Computed values

Calculations on Ba₂NpO₆Sr (P2₁/c) with DFT (r2SCAN) yield a modulus of the Np atomic spin moment with SO coupling of 0.95 Bohr magnetons. With DFT (r2SCAN), we obtain for AgAlSc₂ (P4/mmm) a ratio of absorption cross-section to particle volume for a small sphere suspended in water at wavelengths of 400 to 700 nm of 21 μm²/μm³ and a ratio of absorption cross-section to particle volume for a small sphere suspended in water at wavelengths of 700 to 1350 nm of 5.1 μm²/μm³. Calculations on C₂HfTa₂ (Immm) with DFT (r2SCAN) yield a Fermi-level DOS including spin-orbit effects of 0.28 per eV per atom and an atomization energy per atom with SOC of 8.03 eV per atom. With r²SCAN+rVV10, we obtain for C3HAg2N3O3 (C2/c) a number of electrons in occupied 4d states per Ag atom of 9.8, an Ag 4d-band center vs. VBM (occupied states) of -2.46 eV, a number of electrons in occupied 2p states per C atom of 1.6, a C 2p-band center vs. VBM (occupied states) of -7.24 eV, a number of electrons in occupied 2p states per O atom of 4.7 and an O 2p-band center vs. VBM (occupied states) of -4.07 eV. Calculations on RuS (ruthenium monosulfide) (P4/nmm) with r²SCAN+rVV10 yield an optical dielectric constant (real part, 633 nm) of 15 and an ε2 at 633 nm of 13. With r²SCAN+U+rVV10, we obtain for Cl₅FFr₂V (I4mm) a mh* (ab plane) of 12 mₑ and a c-axis hole effective mass of 5.8 mₑ. Calculations on Ag₂AlMg (Fm3̄m) with DFT (r2SCAN) yield a C11 of 114 GPa, a C12 of 80.9 GPa and a C44 of 67.9 GPa. Calculations on TiS₂ (titanium(IV) sulfide) (P6₃mc) with r²SCAN+rVV10 yield a me* in the ab plane of 0.56 mₑ and an electron effective mass along [001] of 17 mₑ. As measured, TiS2 (C6 (CdI2 type), P-3m1) has an electron mass of 1.5 m_e (9e+20 carriers per cm³, 298 K, n-type, slightly Ti-rich). With r²SCAN+rVV10, we obtain for C₈H₈Cl₂O₄S (P1̄) an average volume per atom of 10.9 Å³ per atom. Experimentally, it has a volume of 11.94 Å³/atom (296 K, diffraction). Calculations on Pd9CuSb2 (P4/mmm) with DFT (r2SCAN) yield an absorptive part of the interband relative permittivity at 0.5 eV of 62, an absorptive part of the interband relative permittivity at 0.75 eV of 59, an absorptive part of the interband relative permittivity at 1 eV of 66, an absorptive part of the interband relative permittivity at 1.25 eV of 57, an absorptive part of the interband relative permittivity at 1.5 eV of 40 and an absorptive part of the interband relative permittivity at 2 eV of 26. With r²SCAN+rVV10, we obtain for C₁₃H₁₄O₃S₂ (P2₁) a VB1–VB2 splitting of 0.10 eV. Calculations on Sc₃YZn₄ (P4/mmm) with DFT (r2SCAN) yield a ratio of absorption cross-section to particle volume for a small sphere suspended in water at wavelengths of 400 to 700 nm of 17 μm²/μm³ and a ratio of absorption cross-section to particle volume for a small sphere suspended in water at wavelengths of 700 to 1350 nm of 6.5 μm²/μm³.